PBE+D3 run on cubic BaSnO3 finished: bulk modulus = 142 GPa; vs lab value: bulk modulus = 146 GPa (cubic, ceramic)
hybrid DFT (HSE06) run on IrS2 in Pnma finished: volume = 16.5 Å³/atom; vs lab value: volume = 16.54 Å³/atom (diffraction)
revPBE run on FeSb2O4 in P4_2/mbc finished: theoretical band gap = 0.45 eV
PBE+D3 run on IrSn2 in Fm-3m finished: energy of formation = -0.28 eV/atom